Simulation summary

compound & space group & case & lab value & method & remark & volume [Å³/atom] \\
\hline
tellurantimony (Sb$_2$Te$_3$) & - & - & volume 31.24 Å³/atom (diffraction) & SCAN+rVV10 & - & 32.3 \\
FeCu$_4$Ni$_4$ & I4/mmm, tetragonal & - & - & PET-OMat-S (machine-learned potential) & - & 11.3 \\
AuInO2 & P63/mmc & - & - & r2SCAN meta-GGA & - & 14.8 \\
ordered YGa$_{0.5}$Al$_{0.5}$N$_2$ & C2/m, monoclinic & ε_[010] = -1%, uniaxial & - & DFT (PBEsol) & - & 11.5 \\
Co2Rh3Pt2 & C2/m & - & - & HSE06 hybrid DFT & - & 14.0 \\
FePd7 & Fm-3m & +2.25% biaxial strain in the (110) plane & - & r2SCAN meta-GGA & - & 15.1 \\
V$_4$CoNi$_3$Si$_4$ & Pmm2, orthorhombic & - & - & DFT (PBEsol) & - & 13.2 \\
VPd$_6$In & P4/mmm, tetragonal & at 2.5 GPa & - & HSE06 hybrid DFT & - & 15.0 \\
C8H32B6CrO2 & P21/c & at 4.5 GPa & C8H32B6CrO2 (P21/c) at ambient pressure: volume 8.84 Å³/atom (193 K, diffraction) & r2SCAN+rVV10 & not the ground state; doubtful: the run may have ended in a false, metastable or unconverged electronic or spin state & 6.6 \\
ordered ScAs$_{0.5}$Sb$_{0.5}$ & P6$_3$/mmc, hexagonal & - & - & DFT (PBEsol) & - & 22.3 \\
ordered Zn$_{0.2}$Hg$_{0.8}$Se$_{0.4}$Te$_{0.6}$ & I$\bar{4}$m2, tetragonal & +0.5% equibiaxial strain in (001) & - & DFT (PBEsol) & - & 31.1 \\
RaSrCaFeS6 & F-43m & - & - & DFT (PBEsol) & - & 22.7 \\
C10H8Br2F2N2Pd & P-1 & - & - & rVV10 & - & 12.0 \\
SO$_3$ & P2$_1$/c, monoclinic & - & volume 13.78 Å³/atom (diffraction) & rev-vdW-DF2 & - & 13.1 \\
AlB2N2As & P3m1 & - & - & BLYP & - & 10.6 \\
WCo$_3$ & R$\bar{3}$m, rhombohedral & - & WCo3 (P63/mmc): volume 11.69 Å³/atom (diffraction) & DFT (PBEsol) & - & 11.1 \\